According to Boltzmann equation in r2SCAN, CaAs2P (P-1) (remark: without scattering by electrons) has a κL,max/κL,min at 300 K (r2SCAN, BTE) of 1.79, a lowest principal lattice thermal conductivity at 300 K from the phonon Boltzmann equation with r2SCAN force constants of 2.42 W/mK and a r2SCAN direction-averaged lattice thermal conductivity κL at 300 K of 3.26 W/mK.

At the r2SCAN level, Cd2Si2As3P(11-1) (C2) shows a surface formation energy of 0.7 J/m2.

According to Boltzmann equation in r2SCAN, with Mg's mass set to 112.4, Mg2SnSiP4 (I-4) (temperature: 300, mass of: Mg, mass: 112.4) has a directionally averaged κL at 300 K from the r2SCAN phonon BTE with one element's mass altered of 14.87 W/mK, a r2SCAN Boltzmann-transport lattice thermal conductivity κl along the best-conducting direction at 300 K after mass substitution on one element of 15.01 W/mK, a lowest directional κL at 300 K (r2SCAN, phonon BTE, mass of one element altered) of 14.59 W/mK, a κL,max/κL,min at 300 K (r²SCAN, BTE, mass of one element modified) of 1.03, a r2SCAN BTE isotope-pure κph at T = 300 K, averaged over directions, with one element assigned a different mass of 16.13 W/mK and a mean fractional linewidth ⟨Γ/ω⟩ at T = 300 K from the phonon BTE (r2SCAN, one element assigned a different mass) of 0.69 %.

At the r2SCAN level, NbCoSi (Pnma) shows a middle principal plasma frequency normalised by the highest of 0.89, an α_sol (flat surface) of 43 %, a light transmittance τv of a layer of thickness 10 nm under daylight illumination of 18 %, a quasi-static Q_LSPR (−ε1/ε2) at 633 nm of 0.00, a reflectance (633 nm) of 55 % and a polarization-dependent reflectance difference (633 nm) of 4 points.

According to r2SCAN, Ca2Ni2In (Cmmm) has an enthalpy of formation of -0.2 eV atom⁻¹.

At the r2SCAN level, Lu5Ge3 (P6_3/mcm) shows a width of the energy window where the principal components of Re ε differ in sign of 0.00 eV, a C* of 1, a CIE 1976 lightness (L*) of 75, a redness (a*) of 1, a b* value of 1 and a minimum plasma frequency over polarization directions of 1.99 eV.

According to r2SCAN, CaBi2O6 (P-31m) has a calculated energy gap of 1.6 eV.

According to DD-RSH-CAM with spin-orbit coupling, HgZn3Te4 (I-42m) has a calculated energy gap of 1.7 eV.

At the strained cells' stresses (r2SCAN) level, Li2GeTe3 (Cmc2_1) shows an AMSET input longitudinal modulus of 36 GPa.

According to Meep, on r2SCAN+U, VMo2O6 (P4_2/mnm) has a polarization extinction ratio (PER) of the wire grid at 193 nm of 39.0 dB and an optical transmission through the wire-grid polarizer (WGP) at 193 nm of 28 %.

At the r2SCAN level, the (10-11) surface of Th3AsN3 (R-3) shows a surface formation energy of 1.0 J/m2.

At the r2SCAN+U level, BaCr2(P2O7)2 (P-1) shows a shear modulus G of 54 GPa and an elastic modulus of 126 GPa.

At the r2SCAN with independent particles and HSE06's gap, where absorption reaches 1 per μm level, Y3InSe6 (Cmc21) (remark: by direct transitions alone, 0.34 eV above the indirect gap) shows an E(α = 1 μm⁻¹) of 2.65 eV.

At the HSE06 with spin-orbit coupling where it matters, at 300 K level, chalcopyrite zinc silicon phosphide (I-42d) shows a hole density-of-states effective mass (HSE06) of 0.51 m₀.

At the r2SCAN level, NaSn3 (Pm-3m) shows an enthalpy of formation of 0.0 eV atom⁻¹.

At the r2SCAN+rVV10 level, Hg3In4S (R-3m) shows a volume per atom of 24 Å3/atom.

At the r2SCAN+D4 level, rhombohedral arsenic tritelluride shows a density of 6.20 g/cc and a decomposition energy (negative if stable) of 19 meV per atom. In the lab, As2Te3 (monoclinic, C2/m) shows a density of 6 g/cm³ (single crystal, 293 K).

According to ensemble Monte Carlo (on r2SCAN's valleys corrected by HSE06), Cd4Te3Se (I-42m) (bands: hse06, direction: fastest, kelvin: 300, field: 100, length: 50) has an average electron transit velocity for the first 50 nm traveled in a 100 kV/cm field of 4.17 10⁷ cm/s and a Monte Carlo electron mobility along the field of 1300 cm² V⁻¹ s⁻¹.

At the r2SCAN level, Sr2ZnS3 (Pnma) shows a K0 of 52 GPa.

According to r2SCAN+rVV10, rubidium trisulfide (Cmc2_1) has a volume per atom of 29 Å3/atom. Experimentally, it has a volume of 30.28 Å³/atom (diffraction).

According to r2SCAN+rVV10, C-type scandia has a net spin moment of 0.0 μB per atom.

At the r2SCAN level, Sc5ZrN6 (C2/m) shows a shear modulus G of 173 GPa and an elastic modulus of 412 GPa.

At the HSE06 level, α-aluminum oxide (R-3c) shows a calculated smallest direct band-gap energy Eg,dir of 8.10 eV. Experiment gives Al2O3 (R-3c) a band gap of 8.8 eV (α, 300 K).

According to TASK, LaCuS2 (P2_1/c) has a TASK-calculated energy separation between the lowest direct gap and the fundamental gap of 0.00 eV.